DFT results

## h-BN (No. 194)
HSE06 hybrid DFT results
calculated minimum direct energy gap: 6.06 eV
measured: BN (hexagonal (layered), P63/mmc): smallest direct gap 6.42 eV (film, 300 K, photocurrent excitation spectroscopy)

## CsHg2ScCl6 (C2/m)
r²SCAN+rVV10 results
calculated minimum direct energy gap: 2.86 eV

## Ba2UO2Cl2F4 (C2/m)
HSE06 hybrid DFT results
calculated minimum direct energy gap: 2.95 eV

## Cu2P2SeS (Cc)
HSE06 hybrid DFT results
calculated minimum direct energy gap: 1.57 eV

## NiThF6 (R-3)
r²SCAN+U results
calculated minimum direct energy gap: 4.98 eV

## Nd3LuN4 (P4/mmm)
HSE06 hybrid DFT results
remark: 4f levels left out
calculated minimum direct energy gap: 0.56 eV

## NaB5C (No. 99)
r2SCAN meta-GGA results
calculated minimum direct energy gap: 1.56 eV

## SbCl3 (No. 176)
r²SCAN+rVV10 results
calculated minimum direct energy gap: 3.19 eV

## orthorhombic BeSiN2 (Pna21)
HSE06 hybrid DFT results
calculated minimum direct energy gap: 6.67 eV

## ScInP2O8 (No. 119)
HSE06 hybrid DFT results
calculated minimum direct energy gap: 5.95 eV

## K2TeS2 (No. 44)
HSE06 hybrid DFT results
calculated minimum direct energy gap: 1.75 eV

## SrAs2O6 (No. 162)
HSE06 hybrid DFT results
calculated minimum direct energy gap: 6.00 eV
theoretical density: 4.96 g/cc
formation energy with respect to competing phases: -80 meV atom⁻¹

## NaBO2 (No. 176)
HSE06 hybrid DFT results
calculated minimum direct energy gap: 5.68 eV

## AlKSi (No. 194)
HSE06 hybrid DFT results
calculated minimum direct energy gap: 1.22 eV

## BiLuS2I2 (No. 59)
HSE06 hybrid DFT results
calculated minimum direct energy gap: 2.36 eV

## CuNaSe (No. 129)
HSE06 hybrid DFT results
calculated minimum direct energy gap: 1.19 eV
theoretical density: 4.80 g/cc
formation energy with respect to competing phases: 10 meV atom⁻¹